rhombohedral Al1 Se1 (space group R3m) by r2SCAN+rVV10 → atomic volume 25.0 Å³ per atom
orthorhombic Li7 N24 Ti16 (space group Pmmm) by r2SCAN → atomic volume 9.5 Å³ per atom
SrTeO4 (space group Pbcn) by r2SCAN → atomic volume 15.4 Å³ per atom [expt.: volume = 15.40 Å³/atom (295 K, diffraction)]
monoclinic Bi1 Cs10 Cu4 Li1 Nb4 Te20 (space group C2) by r2SCAN+rVV10 → atomic volume 39.2 Å³ per atom
CuSbS3 (space group R-3) by r2SCAN+rVV10 → atomic volume 20.7 Å³ per atom
hexagonal GaTe by r2SCAN → atomic volume 31.8 Å³ per atom [expt.: GaTe (C2/m): volume = 29.94 Å³/atom (diffraction)]
monoclinic Ac1 O4 Ta1 (space group P2/c) by r2SCAN → atomic volume 14.8 Å³ per atom
monoclinic Al2 Fe3 Nb3 (space group C2/c) by r2SCAN → atomic volume 14.6 Å³ per atom
orthorhombic Li2 S4 Si1 Zn1 (space group Pmn2$_1$) by r2SCAN+rVV10 → atomic volume 19.0 Å³ per atom
monoclinic La1 Mo2 O9 Sb1 (space group C2/c) by r2SCAN → atomic volume 17.1 Å³ per atom
tetragonal O10 Tc1 Ti4 (space group I4$_1$/a) by r2SCAN → atomic volume 11.6 Å³ per atom
rhombohedral Au3 Hf4 Pb7 Pt7 Sc3 Sn3 Th3 (space group R3m) by r2SCAN+rVV10 → atomic volume 23.5 Å³ per atom
tetragonal Bi2 Cs1 Hf1 Ta16 (space group P4mm) by r2SCAN+rVV10 → atomic volume 20.2 Å³ per atom
tetragonal Co2 In1 Se2 (space group I4/mmm) by r2SCAN+rVV10 → atomic volume 19.9 Å³ per atom
rhombohedral Ag1 Ir1 S2 (space group R3m) by r2SCAN → atomic volume 18.5 Å³ per atom
triclinic S5 V1 Zn4 (space group P1) by r2SCAN → atomic volume 20.0 Å³ per atom